Computed values

At the r2SCAN+U level, Ti₅O₇ (C2/m, #12) shows an atomic volume of 11.2 A^3/atom. According to HSE06, TeO₃ (Cmcm, #63) has a calculated bandgap energy of 2.75 eV. In experiments on TeO3 (VF3-type rhombohedral (phase I, beta-TeO3), R-3c), the band gap is 3.25 eV (powder). At the HSE06 level, B₄O₃N₂ (Cm, #8) shows a calculated bandgap energy of 5.53 eV. At the r2SCAN level, the (100) surface of TlGa2AlAs4 (I-4) shows a γ_surf of 0.62 J m-2. At the r2SCAN level, a Cu₁₂Si(111) slab (Im3̄, #204) shows a workfunction of 4.59 eV. According to r2SCAN, NbBiO₄ (Cc, #9) has a B_0 of 97 GPa. At the r2SCAN+rVV10 level, Bi₃In (I4̄2d, #122) shows a formation energy of 0.10 eV/atom. According to r2SCAN, Ni4Al3Ge (Im-3m) has a formation energy of -0.52 eV/atom. At the r2SCAN level, Pd6SnSi2 (P-6) shows a magnetic moment per atom of 0.00 μB/atom. According to r2SCAN+rVV10, Bi₄La₁₄O₁₂S₁₅ (C2/m, #12) has an atomic volume of 22.3 A^3/atom. At the r2SCAN+rVV10 level, Hg₃Bi₂OF₁₀ (P1, #1) shows a magnetic moment per atom of 0.00 μB/atom. According to r2SCAN, Lu₂Si₂O₇ (Fd3̄m, #227) has a shear modulus of 152 GPa and a Young's modulus of 381 GPa. In experiments on Lu2Si2O7 (C2/m), the Young's modulus is 178 GPa. According to r2SCAN, PbInPtPd (Cmcm, #63) has a formation energy of -0.40 eV/atom. According to r2SCAN+D4, Hf₄Te₂₃ (C2/m, #12) has a shear modulus of 7 GPa and a Young's modulus of 19 GPa. According to HSE06, Al₂TeO₆ (P321, #150) has a calculated E_g (direct) of 5.26 eV, a calculated E_g (with SOC) of 5.27 eV, a ρ_calc of 5.36 g/cc and a ΔE vs. competing phases of 66 meV atom⁻¹. At the HSE06 level, RbAg2NbS4 (I-42m) shows a calculated E_g (direct) of 1.54 eV, a calculated E_g (with SOC) of 1.53 eV, a ρ_calc of 4.13 g/cc and a ΔE vs. competing phases of 74 meV atom⁻¹.